{"formula": "Cu7Ni3", "sg": "C2/m, #12", "case": "ε_biax = +3% in the (010) plane, all other strains zero", "xc": "PET-OMat-S (machine-learned potential)", "E(ε) − E(0) [meV/atom]": 20.17, "⟨σ∥⟩ (tension positive) [GPa]": 8.754}
{"formula": "Se3Te5Ti4", "sg": "Cm, #8", "case": "constrained to the Mo4Se3Te5 lattice", "xc": "rev-vdW-DF2", "electronic DOS in a window of about ±0.4 eV centered on the Fermi energy [states/eV per atom]": 0.778}
{"formula": "CaH2", "sg": "Fm-3m, #225", "xc": "SevenNet-l3i5 (machine-learned potential)", "ΔEf [eV atom⁻¹]": -0.6, "experimental value": "CaH2 (Pnma): formation enthalpy = -186.2 kJ/mol, or -0.6433 eV/atom (298 K)"}
{"formula": "B2Ni2PdRu", "sg": "Fmm2, #42", "case": "biaxial ε∥ = -2.4%, (010) plane", "xc": "optB88-vdW", "remark": "doubtful: the average over energy may be far from the value at the Fermi level itself, and can even change the other way", "electronic DOS in a window of about ±0.2 eV centered on the Fermi energy [states/eV per atom]": 0.440}
{"formula": "CrIr7", "sg": "Fm-3m, #225", "case": "biaxial ε∥ = +3%, (111) plane", "xc": "PBEsol", "lattice parameter a [angstrom]": 7.737, "density [g cm⁻³]": 20.07, "mean nearest-neighbor separation [angstrom]": 2.696, "shortest Cr nearest-neighbour distance [angstrom]": 2.696, "distance from Cr to its farthest first-shell neighbor [angstrom]": 2.775, "ε⊥ (normal to the (111) plane) [%]": -1.424}
{"formula": "Sb3S2", "sg": "I4/mmm", "xc": "rVV10", "V/N [Å³ per atom]": 26}
{"formula": "Bi2F2OSr2Ti2", "sg": "I4/mmm, #139", "xc": "r²SCAN", "ΔEf [eV atom⁻¹]": -2.4}
{"formula": "NiPdSi", "sg": "P4/nmm, #129", "xc": "SevenNet-0 (machine-learned potential)", "lowest zone-center optical phonon frequency (negative if imaginary) [cm⁻¹]": 97.93}
{"formula": "cubic AlLaO3", "case": "biaxial ε∥ = +2%, (001) plane", "xc": "LDA", "V/N [Å³ per atom]": 11, "experimental value": "unstrained AlLaO3 (Pm-3m): volume = 11.08 Å³/atom (diffraction)"}
{"formula": "O3SnZr", "sg": "P4mm, #99", "xc": "r²SCAN", "V/N [Å³ per atom]": 14}
{"formula": "Ca2SnI6", "sg": "R-3m", "xc": "LDA", "CBM effective mass [m_e]": 0.38}
{"formula": "HgPb2S5Sn2", "sg": "Cm, #8", "case": "ordered Cm structure with 62% unlike-atom pairs", "xc": "r²SCAN", "V/N [Å³ per atom]": 26}
{"formula": "Mo3S6Se2W", "sg": "Imm2, #44", "case": "shear strain of +1.8% between the [001] and [100] directions", "xc": "GFN1-xTB (tight binding)", "remark": "doubtful: it relaxed to a cell whose proportions differ from the given one's by over 8%", "CBM effective mass [m_e]": 0.83}
{"formula": "C3N6Y2", "sg": "C2/m, #12", "case": "biaxial ε∥ = -2.4%, (001) plane", "xc": "SCAN", "calculated energy gap [eV]": 2.7}
{"formula": "anatase (O2Ti)", "case": "-1.5% uniaxial deformation along [100], cell otherwise fixed", "xc": "r²SCAN", "remark": "doubtful: two programs disagree under PBEsol", "reflectivity R(λ = 589 nm) [%]": 20.05, "k (193 nm)": 1.063}
{"formula": "CSe2", "sg": "Cmce, #64", "xc": "rVV10", "V/N [Å³ per atom]": 27}
{"formula": "ZnCoSe2", "sg": "P-4m2", "xc": "r2SCAN+rVV10", "remark": "not the ground state", "ΔEf [eV atom⁻¹]": -0.4}
{"formula": "Fe7Ni5", "sg": "Pmm2, #25", "xc": "SevenNet-l3i5 (machine-learned potential)", "V/N [Å³ per atom]": 11}
{"formula": "Cu3Ti4", "sg": "I4/mmm, #139", "xc": "r²SCAN", "V/N [Å³ per atom]": 15}
{"formula": "FeRu3", "sg": "I4/mmm, #139", "xc": "PBEsol", "remark": "not the ground state", "elastic stiffness constant C12 [GPa]": 214.7, "elastic stiffness constant C13 [GPa]": 192.9, "elastic stiffness constant C33 [GPa]": 381.8, "elastic stiffness constant C44 [GPa]": 222.3, "largest atomic spin magnetic moment [μ_B]": 1.217, "νH": 0.240}
{"formula": "CaLa2P4Ti", "sg": "P2/m, #10", "xc": "PBEsol", "electronic DOS in a window of about ±0.2 eV centered on the Fermi energy [states/eV per atom]": 0.228}
{"formula": "HfMnCrO6", "sg": "P312", "case": "on the lattice of TiMnCrO6", "xc": "r²SCAN", "mean nearest-neighbor separation [angstrom]": 1.876, "avg. NN distance at the Hf site (6 neighbors) [angstrom]": 2.037}
{"formula": "MnTe2", "sg": "R-3m, #166", "case": "biaxial ε∥ = -2.4%, (0001) plane", "xc": "rMS-RPBEl", "electronic DOS in a window of about ±0.2 eV centered on the Fermi energy [states/eV per atom]": 0.490, "spin polarization near the Fermi level [%]": 45.26, "largest atomic spin magnetic moment [μ_B]": 3.282, "experimental value": "unstrained MnTe2 (pyrite, Pa-3): ordered moment = 5 μB (for Mn)"}
{"formula": "LaSiZn", "sg": "P-6m2, #187", "xc": "WC", "V/N [Å³ per atom]": 22}
{"formula": "Pb7S5Se2", "sg": "R-3m, #166", "xc": "PBEsol", "V/N [Å³ per atom]": 26}
{"formula": "BaIn", "sg": "Cmcm, #63", "xc": "HSE06", "remark": "doubtful: it relaxed to a cell whose proportions differ from the given one's by over 8%", "ΔEf [eV atom⁻¹]": -0.5}
{"formula": "LaY4", "sg": "R-3m, #166", "xc": "MS-PBEl", "V/N [Å³ per atom]": 34}
{"formula": "Ni3Rh4", "sg": "Cm, #8", "xc": "r²SCAN", "ΔEf [eV atom⁻¹]": 0.0}
{"formula": "LuN2V", "sg": "P63/mmc, #194", "xc": "PBEsol", "VRH shear modulus G [GPa]": 172.9, "Hill-averaged Young's modulus [GPa]": 423.2, "elastic stiffness constant C11 [GPa]": 462.5, "elastic stiffness constant C12 [GPa]": 146.2, "elastic stiffness constant C13 [GPa]": 130.3, "elastic stiffness constant C33 [GPa]": 569.9}
{"formula": "Fe2PtPd3Rh2", "sg": "Pmmm", "xc": "MS-B86bl", "total magnetic moment per atom [μ_B/atom]": 1.1}
{"formula": "Ga3GeRh4", "sg": "R3, #146", "case": "constrained to the Co4Ga3Ge lattice", "xc": "PBEsol", "electronic DOS in a window of about ±0.2 eV centered on the Fermi energy [states/eV per atom]": 0.458}
{"formula": "AuCu3Pd", "sg": "C2/c, #15", "xc": "MACE-MPA-0 (machine-learned potential)", "V/N [Å³ per atom]": 14}